DFT results

Na2ZnTaO4 (P-6m2) / SevenNet-l3i5 (machine-learned potential) (remark: without LO-TO splitting) / highest Γ-point phonon frequency 806 cm^-1
Cd2S2SeZn (No. 156), biaxial ε∥ = +0.75%, (0001) plane / DFT-PBEsol / ε⊥ (normal to the (0001) plane) -0.585 %
AlGa3As4 (Cm) / DFT-PBE (remark: doubtful: it includes the strain energy of another functional's geometry) / formation energy -0.34 eV/atom
Al2GaIn3P6 (No. 156) / DFT (LDA) / mh* (harmonic average over directions) 0.238 m₀ / isotropic shear modulus μ (Hill approximation) 40.73 GPa / polycrystalline Young's modulus (Hill) 104.2 GPa / elastic stiffness c11 138.7 GPa / elastic stiffness c12 50.25 GPa
BaHfNi4Al6 (P6/mmm), -1% uniaxial strain along [1-100] / DFT-PBEsol / unit cell dimension a 5.240 Å / c 7.939 Å / theoretical density 6.218 g cm⁻³ / average nearest-neighbor distance 2.548 Å / shortest Ni–neighbor distance in the first coordination shell 2.431 Å / largest Ni–ligand distance in the first coordination shell 2.572 Å
As2Ga6P3Sb (No. 156) / DFT-PBE / unit cell dimension a 4.020 Å / c 19.93 Å / theoretical density 4.662 g cm⁻³ / average nearest-neighbor distance 2.435 Å
ordered Mg2Ge0.5Si0.5O4 (No. 156), ε_[0001] = -0.8%, uniaxial / rigid-ion Morse (force field) / cell volume per atom 11.1 A^3/atom
Au6Cs4S5 (No. 157), ε_[11-20] = -0.5%, uniaxial / PET-OMat-S+D3(BJ) (machine-learned potential) / cell volume per atom 32.1 A^3/atom; vs expt.: unstrained Au6Cs4S5 (P31m): volume 32.04 Å³/atom (diffraction)
nickel tantalate (No. 2) / DFT-r2SCAN / net magnetization 0.22 Bohr magnetons per atom
ordered Zr0.6Hf0.4O2 (No. 12), same cell size and shape as Zr3Ti2O10 / DFT-PBEsol / average nearest-neighbor distance 2.129 Å / mean distance between the hafnium site and the 7 closest atoms 2.145 Å
RbKFeF4 (P4/mmm) / DFT-r2SCAN / maximum spin magnetic moment on a single atom 3.670 μB
C2SiTa (No. 156) / DFT-PBE / electronic DOS in a window of about ±0.2 eV centered on the Fermi energy 0.281 states/eV per atom
ordered Ta0.5Nb0.5C (No. 123) / PET-OMat-S (machine-learned potential) / bulk elastic modulus 300 GPa
Hf2TiN3 (I4/mmm), +3% shear strain between [110] and [001] / DFT-PBE / electronic DOS in a window of about ±0.2 eV centered on the Fermi energy 0.338 states/eV per atom / total energy per atom referenced to zero strain 4.001 meV atom⁻¹ / σ_shear 3.741 GPa
Bi2MgSn (No. 160) / LDA+SOC / formation energy 0.04 eV/atom
Sc2SeTe2, sheet / DFT (LDA) / frequency of the lowest Γ-point optical mode (negative values denote imaginary frequencies) 54.03 cm^-1